First-principles data

| formula | symmetry | system | theory | remark | theoretical VBM–CBM gap [eV] | lab value |
|---|---|---|---|---|---|---|
| vanadium dioxide | - | (100)-oriented slab, film thickness ~11 Å | DFT (PBEsol) | - | 0.00 | - |
| Rb2PtC2 | P-3m1 | - | DFT (PBEsol) | - | 1.05 | - |
| ZnMg2Si3N6 (010) | Cm | 9.2 Å thin film | DFT (PBE) | - | 1.39 | - |
| Ga3InSc4N8 | P2/m | - | DFT (PBEsol) | - | 0.81 | - |
| SrPt3O4 | Pm-3n | - | PBE+rVV10L | - | 0.00 | - |
| Sn | - | (111) film, about 8 Å thick, with Ag for the outermost Sn | HSE06 hybrid DFT | - | 0.00 | - |
| In5P3Bi2 (100) | I-4m2 | 8.8 Å thin film | r2SCAN meta-GGA | - | 0.39 | - |
| Bi2MnTe4 | R-3m | ultrathin sheet, 2L | PBE+D3(BJ) | - | 0.46 | Bi2MnTe4 (R-3m): band gap = 0.06 eV (film, 2 layers, 7 eV laser ARPES) |
| Nb2YLaO8 | C2 | - | AM05 | - | 3.66 | - |
| SnBaO2 | P2_1/c | - | r2SCAN meta-GGA | - | 1.74 | - |
| boron subphosphide | R-3m | - | DFT-LDA | - | 2.43 | band gap = 3.3 eV (boron carbide type, 300 K, indirect, E perpendicular to c, optical absorption) |
| PbSi2Ge3 (100) | I-4m2 | 8.2 Å thin film | DFT-LDA | - | 0.00 | - |
| SnGeSb2Te5 | Cm | (010) surface, 9.2 Å film | r2SCAN meta-GGA | - | 0.00 | - |
| BaS | - | (110) film, about 11 Å thick, with Sr for the outermost Ba | DFT (PBE) | - | 1.65 | - |
| GaAlN2 | P4/mmm | - | mBJ | - | 2.68 | - |
| Hf2ZrS6 | C2/m | sheet, 1 layer | HSE06@PBE | - | 2.10 | - |
| orthorhombic germanium selenide | - | ultrathin sheet, 3L | GLLB-SC | - | 1.67 | GeSe (Pnma): band gap = 1.26 eV (nanostructure, 4 layers, diffuse reflectance) |
| AlGa2Sb3 (010) | Imm2 | 19.5 Å thin film | DFT (PBE) | - | 0.57 | - |
| ZrHf2CN2 (110) | I4mm | 4.5 Å thin film | DFT (PBEsol) | - | 0.00 | - |
| NiSi | - | (100) film, about 10 Å thick | DFT (PBEsol) | - | 0.00 | - |
| wurtzite InAs | P63mc | (11-20) surface, 6.5 Å film | DFT (PBE) | - | 1.07 | InAs (wurtzite, P63mc): band gap = 0.44 eV (nanostructure, 300 K, polarized photocurrent spectroscopy) |
| alpha-HGaO2 | Pnma | (010) surface, 7.4 Å film | DFT (PBEsol) | - | 2.62 | HGaO2 (α, orthorhombic, Pnma): optical gap = 5.27 eV (direct allowed, sol-gel film on quartz annealed at 300 C, UV-VIS absorption) |
| NiTeSe | P3m1 | (11-20) surface, 3.7 Å film | DFT (PBEsol) | doubtful: the gap is so narrow that the bands may be crossed or inverted | 0.05 | - |
| Hf2S3Se | Cm | sheet, 2 layers | r²SCAN+D3(BJ)+SOC | - | 1.17 | - |